Crystal & Symmetry & Case & Method & Remark & Result & lab value \\
\hline
orthorhombic ordered GaTe$_{0.5}$Se$_{0.5}$ & Pnma, No. 62 & freestanding sheet, 1L & HISS+SOC & - & theoretical band gap 2.52 eV & GaTe0.5Se0.5 (alloy, monoclinic, C2/m): band gap 1.8 eV (nanostructure, photoluminescence) \\
TaAl2 & Pnma & Zr substituting for Ta, 1 in 8 & SG4 & - & substitution energy -0.67 eV & - \\
trigonal Cr$_{4}$Te$_{8}$V & P$\bar{3}$m1, No. 164 & Sb replacing Te (4-fold site), 1 of 16 replaced & PBEsol+DMFT & - & largest lasting moment of a d shell in the paramagnet 3.303 μB; largest instantaneous moment of a d shell 3.536 μB & - \\
trigonal Co$_{3}$Fe$_{2}$Ge & P$\bar{3}$m1, No. 164 & (10$\bar{1}$0) face, 3.4 Å thick & r²SCAN & - & work function 4.22 eV & - \\
triclinic AsIn$_{4}$NP$_{2}$ & P1, No. 1 & Pb replacing In (site 3 of 4), 1 of 16 replaced & r²SCAN & - & lattice constant a 4.093 Å; lattice constant b 7.029 Å; lattice constant c 7.031 Å; mean distance from the doped site to its 4 nearest neighbours 2.665 Å; change in volume per atom 1.419 % & - \\
cubic Cu$_{3}$O$_{4}$Sr & Pm$\bar{3}$n, No. 223 & neutral vacant O site, supercell of 32 atoms & GGA-PBEsol & - & density of states within about 0.4 eV of the Fermi level 0.414 states/eV per atom & - \\
rhombohedral BiGaTe$_{2}$ & R$\bar{3}$m, No. 166 & (10$\bar{1}$0) face, 7.6 Å thick & GGA-PBEsol & - & surface energy 0.40 J/m2 & - \\
Hf5Zr3C8 & P3m1 & Ta substituting for Zr (site 2 of 3), 1 in 9 & r²SCAN & - & substitution energy 0.56 eV & - \\
monoclinic GaLa$_{2}$N$_{3}$ & C2/c, No. 15 & (001) face, 5.9 Å thick & MS-B86bl & - & electron affinity 1.84 eV & - \\
monoclinic Ga$_{3}$In$_{9}$SbSe$_{11}$ & Cm, No. 8 & closely spaced impurity pair & r2SCAN+D3(BJ) & doubtful: the reference from which the result counts may be unsound & interaction energy of the pair (negative for attraction) -0.294 eV & - \\
trigonal BaGe$_{2}$YZn$_{2}$ & P$\bar{3}$m1, No. 164 & (11$\bar{2}$0) face, 6.4 Å thick & r2SCAN+SOC & doubtful: it includes the strain energy of another functional's geometry & surface energy 0.97 J/m2 & - \\
L12 Cu$_{3}$Pd & - & Re replacing Pd, 1 of 8 replaced & SevenNet-0 (machine-learned potential) & - & substitution energy 1.87 eV & - \\
ScTaO4 & Pmn21 & - & HSE & - & volume 19.4 Å³/atom & - \\
monoclinic CaMg$_{5}$Se$_{6}$ & C2/m, No. 12 & - & N12 & - & hole mass (harmonic mean over directions) 0.352 m_e & - \\
CaZn2TeO6 & R3 & - & MS1 & - & theoretical widest gap near the Fermi level 2.589 eV; theoretical gap between filled and empty levels 2.589 eV & - \\
Ga6AlBAs8 & Pm & - & RS-DDH & - & theoretical widest gap near the Fermi level 0.893 eV; theoretical gap between filled and empty levels 0.893 eV & - \\